rev-vdW-DF2 predicts that a neutral vacancy on the Se sublattice (next to 3 Mo) in TiMo3Se2Te6 (P3m1) (36-atom simulation cell, with respect to the elemental phases) has a defect formation energy of 3.20 eV.
DFT (LDA) predicts that In2ZrBr6 (R-3) (remark: doubtful: it includes the strain energy of another functional's geometry) has an energy of formation of -1.34 eV per atom.
DFT (r2SCAN) gives Pd7SiAl8 (I4/mmm) (small pair separation) a shortest distance between the two Si atoms of 3.226 Å.
DFT (r2SCAN) gives the (11-20) surface of V4InC2Sb (P-6m2) (7.7 Å film) a mean distance to the nearest neighbour of 2.184 Å, a distance between the film's outermost nuclei of 7.412 Å and a shortest distance between two atoms of 1.922 Å.
DFT (r2SCAN) gives a neutral Zn vacancy in Sr2Au6Zn3 (R-3c) (44-atom cell) a mean outward shift of the defect site's first shell of neighbours of -0.048 Å and a largest shift of a host atom of 0.087 Å.
DFT (r2SCAN) predicts that the rhombohedral perovskite LaNiO3 (11-20) surface (8.1 Å slab) has a net moment of 0.20 μB per atom.
hybrid DFT (HSE06) predicts that Sn substituting for Pt (11-fold site) in Pt2Si (P31m) (1 in 18) (remark: doubtful: the cell's symmetry or starting geometry may have kept it from a lower structure) has a substitution energy of 2.38 eV.
DFT (r2SCAN) gives Sc2Cu5NiGe (Cm) an energy of formation of -0.29 eV per atom.
AM05 predicts that the Zr2ZnC (001) surface (Cmcm) (6.8 Å slab) has a density of states within about 0.2 eV of the Fermi level of 0.566 states/eV per atom.
hybrid DFT (HSE06) predicts that an Ir-for-Mg substitution in wurtzite-stannite MgCu2SiS4 (substitution level 1/4) has a calculated widest gap near the Fermi level of 1.094 eV, a calculated gap between filled and empty levels of 1.094 eV, a net spin moment of the cell of 1 μB and a largest spin moment on one atom of 0.567 μB. Measurements on undoped MgCu2SiS4 (Pmn21) find an optical gap of 3.2 eV (at an unstated temperature, by diffuse reflectance).
PET-OMat-S (machine-learned potential) predicts that Ga3Al2N3As2 (R3m) has an elastic constant C44 of 50.55 GPa, a Poisson's ratio (Hill average) of 0.282 and a Vickers hardness (empirical estimate) of 7.551 GPa.
DFT (PBEsol) predicts that neutral antisite vanadium on the Rh sublattice (site 3 of 3) in V3Rh5 (Amm2) (rhodium-rich, 32 atoms/cell) has a defect formation energy of 1.93 eV.
CHGNet 0.3.0 (machine-learned potential) predicts that BaOsFeO6 (P312) has an elastic constant C44 of 22.33 GPa, a Poisson's ratio (Hill average) of 0.351, a longitudinal speed of sound in a polycrystal of 3.874 km/s, a transverse speed of sound in a polycrystal of 1.855 km/s and an elastic Debye temperature of 249.0 K.
optB88-vdW predicts that a (001)-oriented film of MgAs2 (around 8 Å in thickness) has an ionization potential of 4.54 eV.
PET-OMat-S (machine-learned potential) predicts that Pd2PtSn2 (Cmc21) has a shear modulus (Hill average) of 33.96 GPa, a Young's modulus (Hill average) of 93.34 GPa, a Poisson's ratio (Hill average) of 0.374, a longitudinal speed of sound in a polycrystal of 3.787 km/s, a transverse speed of sound in a polycrystal of 1.697 km/s and an elastic Debye temperature of 216.7 K.
DFT (r2SCAN) gives a Bi-for-Ta substitution (site 1 of 4) in Ta5Nb2MoC8 (C2/m) (substitution level 1/10) a density of states within about 0.4 eV of the Fermi level of 0.337 states/eV per atom.
DFT (r2SCAN) gives the TiRu2Ni3Al4 (110) surface (P4mm) (8.4 Å slab) a calculated band gap of 0.00 eV.
hybrid DFT (HSE06) predicts that neutral antisite I on the Br sublattice in a sheet of AcFBrI (36 atoms per supercell) has a height between the outermost atoms of 4.594 Å, a mean outward shift of the defect site's first shell of neighbours of -0.005 Å and a largest shift of a host atom of 0.032 Å.
optPBE-vdW gives La2Ag4ZnAl3 (C222) a density of states within about 0.4 eV of the Fermi level of 0.689 states/eV per atom.
DFT (PBEsol) predicts that an As-for-P substitution (4-fold site) in UCuP2 (I4/mmm) (25% As substitution) has a lattice constant a of 3.780 Å, a lattice constant c of 18.21 Å, a mean distance from the doped site to its 4 nearest neighbours of 2.479 Å and a change in volume per atom of 3.185 %.
DFT (PBEsol) gives the MgZn2N2 (10-11) surface (P-3m1) (10.2 Å slab) a calculated band gap of 0.25 eV.
hybrid DFT (HSE06) predicts that a (001)-oriented film of Sr2Sn (thickness ~10 Å, Eu replacing the outermost Sr atoms) has an ionization potential of 2.73 eV.
DFT (r2SCAN) predicts that a neutral C interstitial defect in Ca2ZnGa7 (P-4m2) (30 atoms per supercell) has a density of states within about 0.4 eV of the Fermi level of 0.235 states/eV per atom.
hybrid DFT (HSE06) predicts that a neutral vacancy on the Ba sublattice in BaZnAlSi2 (I-4m2) (25-atom simulation cell, with respect to the elemental phases) (remark: doubtful: it includes the strain energy of another functional's geometry) has a defect formation energy of 2.06 eV.